{"compound": "metacinnabar (HgS)", "system": "+2.4% uniaxial strain parallel to [110]", "expt.": "unstrained HgS (F-43m): volume = 25.05 Å³/atom (diffraction)", "method": "SevenNet-l3i5 (machine-learned potential)", "volume [Å³/atom]": 27.2}
{"compound": "C9H5N", "space_group": "No. 2", "expt.": "volume = 11.57 Å³/atom (173 K, diffraction)", "method": "rVV10", "volume [Å³/atom]": 10.8}
{"compound": "Sr3Ga3Ge2NbO14", "space_group": "No. 150", "method": "MACE-MPA-0 (machine-learned potential)", "volume [Å³/atom]": 14.1}
{"compound": "MnGa2Al6", "space_group": "No. 189", "system": "-2% uniaxial strain parallel to [0001]", "method": "r2SCAN+rVV10", "volume [Å³/atom]": 15.1}
{"compound": "HfZrS3Se", "space_group": "No. 6", "method": "HSE06+D3(BJ)", "volume [Å³/atom]": 21.8}
{"compound": "ZrPd2Cu", "space_group": "No. 139", "system": "-4.5% (110) biaxial strain", "method": "EAM (force field)", "remark": "doubtful: it relaxed to a cell whose proportions differ from the given one's by over 8%", "volume [Å³/atom]": 15.5}
{"compound": "Cr3Rh13", "space_group": "No. 38", "system": "P = 8 GPa", "method": "PBEsol", "remark": "doubtful", "volume [Å³/atom]": 12.8}
{"compound": "B2AsN", "space_group": "No. 160", "method": "LDA", "volume [Å³/atom]": 9.4}
{"compound": "MoO2", "space_group": "No. 12", "expt.": "MoO2 (P21/c): volume = 10.96 Å³/atom (diffraction)", "method": "r²SCAN", "volume [Å³/atom]": 12.2}
{"compound": "CaCoNiGe2", "space_group": "No. 119", "system": "-2% (001) biaxial strain", "method": "LDA", "volume [Å³/atom]": 15.1}
{"compound": "Nb10Pb7", "space_group": "P-31m", "system": "-2.4% biaxial strain in the (0001) plane", "method": "HISS", "volume [Å³/atom]": 20.2}
{"compound": "W3CrB4", "space_group": "No. 44", "system": "+0.75% uniaxial strain parallel to [100]", "method": "PBEsol", "volume [Å³/atom]": 9.8}
{"compound": "Ni12AlSi3", "space_group": "No. 123", "method": "r²SCAN", "volume [Å³/atom]": 10.5}
{"compound": "Ag3TaSSe3", "space_group": "No. 160", "system": "-1% (11-20) biaxial strain", "method": "HSE06", "volume [Å³/atom]": 30.2}
{"compound": "FeCo5Al4", "space_group": "No. 123", "system": "P = 20 GPa", "method": "PBEsol", "volume [Å³/atom]": 10.3}
{"compound": "W3Au", "space_group": "No. 223", "system": "+0.8% uniaxial strain parallel to [111]", "method": "r²SCAN", "volume [Å³/atom]": 16.0}
{"compound": "K2CdSi", "space_group": "No. 63", "method": "r²SCAN", "volume [Å³/atom]": 33.1}
{"compound": "CdIrNiGa", "space_group": "F-43m", "method": "vdW-DF-C09", "volume [Å³/atom]": 14.5}
{"compound": "Fe2CoMn3", "space_group": "No. 10", "system": "P = 12 GPa", "method": "PBEsol", "volume [Å³/atom]": 9.8}
{"compound": "Sr3Sb2O8", "space_group": "R-3m", "method": "PET-OMAD-S (machine-learned potential)", "volume [Å³/atom]": 15.6}
{"compound": "MgHg3SeTe3", "space_group": "No. 160", "method": "PET-MAD-S 1.6+D3(BJ) (machine-learned potential)", "volume [Å³/atom]": 32.7}
{"compound": "Sb2GaP2As", "space_group": "No. 107", "method": "revTPSS", "volume [Å³/atom]": 21.6}
{"compound": "LuCl3", "space_group": "No. 176", "method": "r²SCAN", "volume [Å³/atom]": 26.4}
{"compound": "Mg3Cu4Ga", "space_group": "No. 139", "method": "PET-OMat-S (machine-learned potential)", "volume [Å³/atom]": 14.8}
{"compound": "NaBeAs", "space_group": "P63/mmc", "expt.": "volume = 18.85 Å³/atom (diffraction)", "method": "PET-OMAD-S (machine-learned potential)", "volume [Å³/atom]": 18.6}
{"compound": "TiCoAl2", "space_group": "P4/mmm", "method": "r²SCAN", "volume [Å³/atom]": 13.6}
{"compound": "ordered Ge0.875Si0.125", "space_group": "No. 8", "system": "+2.25% uniaxial strain parallel to [100]", "method": "PET-OMAD-S (machine-learned potential)", "volume [Å³/atom]": 22.7}
{"compound": "B6NP5", "space_group": "No. 25", "system": "+1.5% (001) biaxial strain", "method": "GFN1-xTB (tight binding)", "volume [Å³/atom]": 11.1}
{"compound": "MgBeHg4Se6", "space_group": "P3m1", "method": "PBEsol", "volume [Å³/atom]": 26.5}
{"compound": "3R-ScCuO2", "system": "+3% (0001) biaxial strain", "expt.": "unstrained ScCuO2 (R-3m): volume = 12.75 Å³/atom (diffraction)", "method": "PBEsol", "volume [Å³/atom]": 13.1}
{"compound": "LuLiSSe", "space_group": "No. 12", "method": "r²SCAN", "volume [Å³/atom]": 22.7}
{"compound": "K2In2S3Te", "space_group": "No. 5", "system": "+1% (010) biaxial strain", "method": "PBEsol", "volume [Å³/atom]": 31.6}